Computed values

monoclinic BiSbSeTe2 (space group P2/m), -0.75% [010] uniaxial strain | r2SCAN+D3(BJ) | volume: 32 Å³ per atom
rhombohedral CaAg2Ge (space group R-3m) | r2SCAN-L | volume: 22 Å³ per atom
ScTiMn4 (space group F-43m), -2% biaxial strain in the (111) plane | PET-OMat-S (machine-learned potential) | volume: 13 Å³ per atom
tetragonal YSc3Cu4 (space group P4/mmm) | PBEsol | volume: 17 Å³ per atom
tetragonal Li2ZnGeTe4 (space group I-42m) | HSE06 | volume: 30 Å³ per atom
hexagonal Ti6InSn2 (space group P-62m) | OFR2 | volume: 19 Å³ per atom
monoclinic Sr2Sc2O2S3 (space group C2/m) | MACE-MPA-0+D3(BJ) (machine-learned potential) | volume: 19 Å³ per atom
SrBi2O4 (space group C2/m) | HSE06+D3(BJ) | volume: 17 Å³ per atom
tetragonal Li2HfZnIn2 (space group I4mm) | HSE06 | volume: 18 Å³ per atom
trigonal CaLuNi2As2 (space group P-3m1) | r2SCAN | volume: 18 Å³ per atom
Mg2Hg2RhNi (space group C2) | LDA | volume: 19 Å³ per atom
monoclinic WSeTe (space group C2/m), (100) plane strained biaxially by -3% | optPBE-vdW | volume: 24 Å³ per atom
monoclinic ordered ZnGeP1.5Sb0.5 (space group C2) | PET-OMAD-S (machine-learned potential) | volume: 21 Å³ per atom
trigonal TiPt2S2Se4 (space group P3m1) | r2SCAN+D3(BJ)-ATM | volume: 21 Å³ per atom
tetragonal SrSi2 | OFR2 | volume: 22 Å³ per atom [lab value: volume 22.63 Å³/atom (diffraction)]
TiNbRu3Al (space group Amm2) | BEEF-vdW | volume: 15 Å³ per atom
tetragonal CsNaCaH4 (space group I4mm) | PET-OMAD-S+D3(BJ) (machine-learned potential) | volume: 18 Å³ per atom
chalcopyrite ZnSiN2, (001) plane strained biaxially by +1% | PBEsol | volume: 10 Å³ per atom
Hg3SnS2Te2 (space group P3m1), at 6 GPa | r2SCAN | volume: 29 Å³ per atom
Cd3Mg2S5 (space group I-4m2) | r2SCAN | volume: 24 Å³ per atom
tetragonal MgGa4 (space group I4/m) | r2SCAN | volume: 18 Å³ per atom
scheelite-type YVO4 | PBEsol | volume: 12 Å³ per atom [lab value: YVO4 (I41/amd): volume 13.28 Å³/atom (diffraction)]
Cd3HgS2Te2 (space group P3m1), +1% uniaxial strain along [0001] | PBEsol | volume: 29 Å³ per atom
monoclinic Sn3Ge3S2Se2Te2 (space group Cm) | MACE-MPA-0 (machine-learned potential) | volume: 27 Å³ per atom